Calculated properties

formula & space group & system & theory & remark & top optical phonon [cm⁻¹] & lab value \\
\hline
Hf3S4Te2 & P3m1 & - & r²SCAN+D3(BJ) & without LO-TO splitting & 316 & - \\
CoPd3 & P4/mmm & (001) biaxial strain, ε = +1% & CHGNet 0.3.0 (machine-learned potential) & without LO-TO splitting & 159 & - \\
Cs2SeI4 & I4/mmm & +2.4% biaxial strain in the (001) plane & GGA-PBEsol & without LO-TO splitting & 150 & - \\
IrNiCu & I4mm & - & GGA-PBEsol & without LO-TO splitting & 266 & - \\
HfSi2O6 & Cm & - & GGA-PBEsol & without LO-TO splitting & 883 & - \\
BeHg3S4 & I-42m & (001) biaxial strain, ε = +1% & PET-OMAD-S (machine-learned potential) & without LO-TO splitting & 494 & - \\
SnPb2CGe2 & I-4m2 & - & r²SCAN & without LO-TO splitting & 414 & - \\
InGa3AlSb5 & R3m & (0001) biaxial strain, ε = +1% & GGA-PBEsol & without LO-TO splitting & 312 & - \\
cubic perovskite barium metasilicate & - & - & r²SCAN & without LO-TO splitting & 531 & - \\
LuInO3 & P2_1/m & in the unit cell of LuYO3 & r²SCAN & without LO-TO splitting & 591 & - \\
Ti2AlCu & P4/mmm & in the unit cell of Ti2AlAg & MACE-MPA-0 (machine-learned potential) & without LO-TO splitting & 256 & - \\
Zr4InGa & C2/m & - & r²SCAN & without LO-TO splitting & 210 & - \\
BaSrLaRuO6 & R3 & -1.5% [11-20] uniaxial strain & r²SCAN & not the ground state; without LO-TO splitting & 730 & - \\
CdHg2ZnS4 & Cm & -0.5% [100] uniaxial strain & PET-OMat-S (machine-learned potential) & without LO-TO splitting & 295 & - \\
Cs4Au2SbAs & Amm2 & - & GGA-PBEsol & without LO-TO splitting & 207 & - \\
CrSi2 & P4/mmm & - & PET-OMat-S (machine-learned potential) & not the ground state; without LO-TO splitting & 457 & CrSi2 (P6422): highest zone-centre phonon 456 cm⁻¹ (single crystal, 295 K, circularly polarised Raman) \\
Co2PtPd & P4/mmm & - & r²SCAN & without LO-TO splitting & 229 & - \\
RbKAlF5 & Pmmm & [010]–[100] shear strain: +3% & r²SCAN & without LO-TO splitting & 636 & - \\
Sc2Ru3Sn & Cmmm & - & HSE12s & without LO-TO splitting & 280 & - \\
Sr2MnSnO6 & I4/m & in the unit cell of Sr2TiSnO6 & r²SCAN & without LO-TO splitting & 732 & - \\
NaLi2YP2 & P-3m1 & in the unit cell of NaLi2AcP2 & r²SCAN & without LO-TO splitting & 366 & - \\
SrAgIn & Imm2 & (001) biaxial strain, ε = -2.25% & GGA-PBEsol & without LO-TO splitting & 144 & - \\
GaCu3 & Pm-3m & - & PET-OMAD-S (machine-learned potential) & without LO-TO splitting & 224 & - \\
BeCdGe2As4 & I-4 & - & r²SCAN & without LO-TO splitting & 470 & - \\
BaY2O4 & Fd-3m & - & PET-OMAD-S (machine-learned potential) & without LO-TO splitting & 548 & - \\
GaIn4N5 & I4/m & - & r²SCAN & without LO-TO splitting & 553 & - \\
KAgF6 & R-3m & - & GGA-PBEsol & without LO-TO splitting & 619 & - \\
LiRuF6 & P312 & - & SevenNet-l3i5+D3(BJ) (machine-learned potential) & without LO-TO splitting & 620 & - \\
YAuIn & P-62m & - & HSE & without LO-TO splitting & 170 & - \\
Rb2MgZnSTe2 & Cm & in the unit cell of K2MgZnSTe2 & GGA-PBEsol & without LO-TO splitting & 397 & - \\
CaFeCoP2 & I-4m2 & in the unit cell of BaFeCoP2 & r²SCAN & without LO-TO splitting & 379 & - \\
V2ZnN & P6_3/mmc & - & SG4 & without LO-TO splitting & 673 & - \\